Simulation summary

GGA-PBEsol predicts that BaSr2MgTe4 in Cmmm has a bulk modulus of 37 GPa.
PET-OMAD-S (machine-learned potential) predicts that Pt6CdAg3 in Pm (remark: without LO-TO splitting) has a highest phonon wavenumber at q = 0 (without LO–TO splitting) of 215 1/cm.
GGA-PBEsol predicts that Ti4PtAg in Cmmm has a Debye temperature derived from elastic moduli of 340.4 K.
r²SCAN predicts that rhombohedral gadolinium gallium oxide (GdGaO3) in R-3c, #167 (remark: doubtful) has a hole effective mass (harmonic mean over directions) of 1.779 m₀.
r²SCAN predicts that tetragonal Pd-Cu-Ga compound Pd2CuGa in P4/mmm, #123 has a lowest q = 0 optical phonon frequency ν_opt (minus sign if imaginary) of 111.3 1/cm.
SevenNet-0 (machine-learned potential) predicts that scheelite-type LuVO4 in I41/a (+2.4% biaxial strain in the (110) plane) has a volume of 12 Å³/atom. Experimentally, unstrained LuVO4 (I41/amd) has a volume of 12.80 Å³/atom (298 K, diffraction).
r²SCAN predicts that La2ZrN3 in P-3m1 has a product of resistivity and electron mean free path along the c direction of 17.63 10⁻¹⁶ Ω m².
EAM (force field) predicts that monoclinic Pt-Ag-Au compound Pt2AgAu in P2/m, #10 (+2% (001) biaxial strain) (remark: without LO-TO splitting) has a highest phonon wavenumber at q = 0 (without LO–TO splitting) of 184 1/cm.
r²SCAN predicts that orthorhombic V-W-Ir-Cu compound VWIrCu in Pmmm, #47 has a volume of 14 Å³/atom.
GGA-PBEsol predicts that tetragonal Ba-Mg-Ga-Al compound BaMg4Ga2Al in P4/mmm, #123 has a bulk modulus of 41 GPa.
HSE predicts that tetragonal cadmium zinc oxide (CdZn3O4) in P-4m2, #115 (uniaxial strain ∥ [001]: +1%) has a volume of 13 Å³/atom.
GGA-PBEsol predicts that orthorhombic Be2PN3 in Cmc21, #36 (ε = +1.5% along [001], all other strain components zero) has a static ε_r of 9.
MS-B86bl predicts that tetragonal InBN2 in P-4m2, #115 has a hole effective mass (harmonic mean over directions) of 0.299 m₀.
r²SCAN gives hexagonal Ni-Ga-Zn compound Ni2GaZn in P63/mmc, #194 a mass per unit volume of 8.252 g/cm³, an avg. NN distance r_NN of 2.399 angstrom, a lattice parameter along the a axis of 3.991 angstrom, a unit-cell edge length c of 7.366 angstrom and an average distance from the Zn site to its 8 nearest neighbors of 2.573 angstrom.
GW (G0W0 from HSE06) predicts that monoclinic strontium yttrium silver selenide (Sr2YAgSe4) in P2/m, #10 has a calculated smallest direct gap of 2.671 eV.
r2SCAN+D3(BJ) predicts that trigonal potassium thorium bromide (K2ThBr6) in P-31m, #162 (uniaxial strain ∥ [11-20]: -2%) has a volume of 40 Å³/atom.
r²SCAN predicts that rhombohedral Ba-Cu-Zn-Sn compound BaCuZnSn in R3m, #160 (in the BaCuZnAl lattice) has a calculated bandgap of 0.0 eV.
GGA-PBEsol predicts that orthorhombic Pb3S2Se in Cmc21, #36 (in the Hg3S2Se lattice) (remark: doubtful: differences from other cells or methods may come from unequal k-meshes, smearings or other settings; without LO-TO splitting) has a highest phonon wavenumber at q = 0 (without LO–TO splitting) of 267 1/cm.
GGA-PBEsol gives TaNbCuAl3 in R3m a ΔH_f of -0.4 eV/atom.
r²SCAN gives cubic magnesium aluminum nitride (Mg6Al2N) in Fm-3m, #225 a mass per unit volume of 2.185 g/cm³, an avg. NN distance r_NN of 2.336 angstrom, a lattice parameter along the a axis of 8.663 angstrom and an average distance from the Al site to its 12 nearest neighbors of 3.063 angstrom.
r²SCAN predicts that trigonal In5GaAs3Bi3 in P3m1, #156 (remark: doubtful; metallic, and in good metals electrons carry most of the heat; the lattice part leaves out scattering by electrons, so may be too high) has a mean phonon thermal conductivity κ_ph at a temperature of 300 K of 1.671 W/(m·K), a κ_L perpendicular to c at room temperature of 2.020 W/(m·K) and a κ_l,avg (300 K, no isotope scattering) of 1.672 W/(m·K).
GGA-PBEsol gives B2 CoGa in Pm-3m, #221 (sheared by +2.25% between the [001] and [110] axes) a lowest q = 0 optical phonon frequency ν_opt (minus sign if imaginary) of 229.6 1/cm.
r²SCAN gives trigonal CsRbLiInH6 in P3m1, #156 a mass per unit volume of 3.356 g/cm³, an avg. NN distance r_NN of 2.198 angstrom, a lattice parameter along the a axis of 6.207 angstrom, a unit-cell edge length c of 5.134 angstrom and an average distance from the In site to its 6 nearest neighbors of 1.957 angstrom.
BEEF-vdW predicts that trigonal magnesium phosphide (Mg3P2) in P-3m1, #164 has a lowest q = 0 optical phonon frequency ν_opt (minus sign if imaginary) of 134.7 1/cm.